Simulation summary

orthorhombic nickel monosilicide (NiSi) in Pmmn by optB88-vdW → calculated Eg 0.00 eV; vs experiment: NiSi (Pnma): band gap 0 eV (a metal, no gap)
wurtzite silicon carbide, neutral vacancy on the carbon sublattice (V_C), C-rich case, periodic cell with 36 atoms by MACE-MPA-0 (machine-learned potential) → formation enthalpy 3.33 eV
tetragonal ordered Mg0.5Zn0.5O(110) slab in P4/mmm, film 6.4 angstroms in thickness by DFT (PBEsol) → average nearest-neighbor distance ⟨dNN⟩ 2.108 Å, distance between the top and bottom atomic planes of the slab 4.340 Å, separation of the closest pair of atoms 2.089 Å
rhombohedral CoFeSi4 in R-3m by DFT (PBEsol) → formation energy per atom -0.46 eV per atom
orthorhombic tin monoxide (SnO) in Pmn2_1 by HSE06@PBE → calculated minimum direct energy gap 2.726 eV; vs experiment: SnO (P4/nmm): smallest direct gap 2.27 eV
trigonal ordered Hg0.5Zn0.5S(11-20) slab in P3m1, film 7.9 angstroms in thickness by HSEsol → CBM depth below vacuum 4.11 eV
orthorhombic indium(I) chloride (InCl) in Cmcm, (001)-oriented surface, film 6.7 angstroms in thickness by rSCAN (remark: doubtful: it includes the strain energy of another functional's geometry) → surface energy 0.15 J m-2
WMoTe4 in Pm, sheet, 2 layers by DFT (PBEsol) → electron work function 4.47 eV
monoclinic ordered AgAl0.25In0.75Te2 in C2 by PET-OMat-S (machine-learned potential) → polycrystalline transverse sound velocity 1.559 km s⁻¹, Debye temperature from elastic wave velocities 160.6 K
CdHgZnS3 in P3m1, neutral Cd vacancy (site 2 of 2), 36-atom cell by DFT (PBE) → average nearest-neighbor outward relaxation at the defect site -0.105 Å, largest displacement of a host atom 0.153 Å
wurtzite Si0.5Ge0.5 in P6_3mc, neutral argon interstitial defect (Ar_i), simulation box of 36 atoms by r2SCAN meta-GGA → largest displacement of a host atom 0.153 Å
YCuTe2 in P3m1 by DFT (PBEsol) → cell parameter a 4.289 Å, c-axis lattice parameter 6.773 Å, calculated density 6.273 g/cm^3, average nearest-neighbor distance ⟨dNN⟩ 2.673 Å, separation of the closest pair of atoms 2.552 Å